Calculated properties

At the r²SCAN level, bismuth(III) oxide (Fd-3m) shows a bulk elastic modulus of 31 GPa. In the lab, Bi2O3 (alpha, monoclinic, P21/c) shows a bulk modulus of 85.4 GPa (powder, 300 K, high-pressure synchrotron XRD). At the r²SCAN level, NbScN₂ (P2₁/m) shows a bulk elastic modulus of 257 GPa. At the r2SCAN+rVV10 level, ZnGa4Sb4Te (P1) shows a bulk elastic modulus of 54 GPa. According to r2SCAN+rVV10, ErLi₂RbBr₄Cl₂ (C2) has a bulk elastic modulus of 16 GPa. At the GGA-PBEsol level, YSc2Zr (R-3m) shows a bulk elastic modulus of 57 GPa. According to r2SCAN+rVV10, CaBaSi (F-43m) has a bulk elastic modulus of 30 GPa. At the r²SCAN level, Hf₃MgN₄ (Pm-3m) shows a bulk elastic modulus of 259 GPa. At the r²SCAN level, LaSiP₂F (Pca2₁) shows a bulk elastic modulus of 81 GPa. At the r²SCAN level, ordered Sn₀.₅Si₃.₅N₅ (P2₁/m) shows a bulk elastic modulus of 127 GPa. According to r²SCAN, CuSbSe (Pmn21) has a bulk elastic modulus of 73 GPa. At the r²SCAN level, Ta8W (I4/mmm) shows a bulk elastic modulus of 213 GPa. At the r2SCAN+U+rVV10 level, V₂TiO₇ (R-3) shows a bulk elastic modulus of 26 GPa. At the r²SCAN level, PbPt3O7 (R-3) shows a bulk elastic modulus of 50 GPa. At the r2SCAN+rVV10 level, beta-GaS (P63/mmc) shows a bulk elastic modulus of 35 GPa. In experiments on it, the bulk modulus is 37 GPa. According to r²SCAN, Mg₁₂La (I4/mmm) has a bulk elastic modulus of 40 GPa. According to r²SCAN, Heusler Ru2TaGa (Fm-3m) has a bulk elastic modulus of 263 GPa. At the r2SCAN+rVV10 level, Ag₂SiS₃ (Cmc2₁) shows a bulk elastic modulus of 58 GPa. At the r²SCAN level, ruthenium ditelluride (P-31m) shows a bulk elastic modulus of 107 GPa. According to r²SCAN, orthorhombic PdSe2 (Pbca) has a bulk elastic modulus of 34 GPa. According to r²SCAN, RbLuYSbO6 (C2) has a bulk elastic modulus of 65 GPa. According to r²SCAN, K6NpB48 (Pm-3m) has a bulk elastic modulus of 143 GPa. At the r²SCAN level, SrRhIrP2 (P3221) shows a bulk elastic modulus of 136 GPa. According to r²SCAN, Co₂KGe₂ (I4/mmm) has a bulk elastic modulus of 17 GPa. According to r2SCAN+rVV10, Be₂MgS₃ (Cmc2₁) has a bulk elastic modulus of 84 GPa. At the r2SCAN+rVV10 level, HgRaKAs (F-43m) shows a bulk elastic modulus of 29 GPa. According to r2SCAN+U, VCr₂BaO₆ (Cmc2₁) has a bulk elastic modulus of 108 GPa. According to r2SCAN+rVV10, ordered Mg₀.₆₂₅Zn₀.₃₇₅Se₂ (R-3) has a bulk elastic modulus of 62 GPa. At the r2SCAN+rVV10 level, HfPb₂Se₄ (Pbam) shows a bulk elastic modulus of 35 GPa. At the r2SCAN+U level, VRbTeO₆ (Ima2) shows a bulk elastic modulus of 105 GPa. At the r²SCAN level, Cu₁₆O₇ (I-43m) shows a bulk elastic modulus of 127 GPa. According to r²SCAN, LaFeSi3 (I4mm) has a bulk elastic modulus of 116 GPa. At the r²SCAN level, ordered Hf₀.₅Zr₀.₅N (P6₃/mmc) shows a bulk elastic modulus of 263 GPa.